DFT results

magnesium tin oxide (MgSn2O3) [P3m1]
functional: PBEsol
volume: 17.2 Å³/atom

Ti2Co [I4/mmm], +2.4% uniaxial strain along [110]
functional: PBEsol
volume: 13.9 Å³/atom
expt.: unstrained Ti2Co (Fd-3m): volume = 12.70 Å³/atom (diffraction)

UAsSe [P4/nmm]
functional: AM05
volume: 20.7 Å³/atom
expt.: volume = 22.11 Å³/atom (diffraction)

niobium rhodium thallium antimonide (Nb2Rh2TlSb) [I-42d]
functional: r2SCAN
volume: 19.7 Å³/atom

Ge3Bi2Se2Te4 [R3m]
functional: rev-vdW-DF2
volume: 28.8 Å³/atom

intermetallic Ni3AuIn2 [P6/mmm]
functional: PBEsol
volume: 16.3 Å³/atom

chlorotrifluoromethane [Cmc2_1], under 1 GPa pressure
functional: r²SCAN+D3(BJ)
volume: 14.5 Å³/atom

krypton [Fm-3m]
functional: rVV10
volume: 42.5 Å³/atom

intermetallic Hf3Sn [Pm-3n]
functional: OFR2
volume: 21.1 Å³/atom

intermetallic Pd3Co4Ru [Cm]
functional: PBEsol
volume: 12.5 Å³/atom

intermetallic Sc5PtAu4 [P4/mmm]
functional: PBEsol
volume: 18.6 Å³/atom

Mg2YAsO6 [R3], ordered R3 structure with 23% unlike-atom pairs
functional: MACE-MPA-0 (machine-learned potential)
volume: 11.1 Å³/atom

Ti2S3 [R-3]
functional: HSE06
volume: 17.4 Å³/atom

AgNCO [P2_1/m]
functional: HSE06+D3
remark: doubtful: it relaxed to a cell whose proportions differ from the given one's by over 8%
volume: 15.9 Å³/atom
expt.: volume = 14.89 Å³/atom (diffraction)

strontium aluminum niobate [Fm-3m], biaxial ε_∥ = -1.5%, (001) plane
functional: HSE06
volume: 11.5 Å³/atom

LaY5Sb6 [C2/m]
functional: PET-OMat-S (machine-learned potential)
volume: 30.7 Å³/atom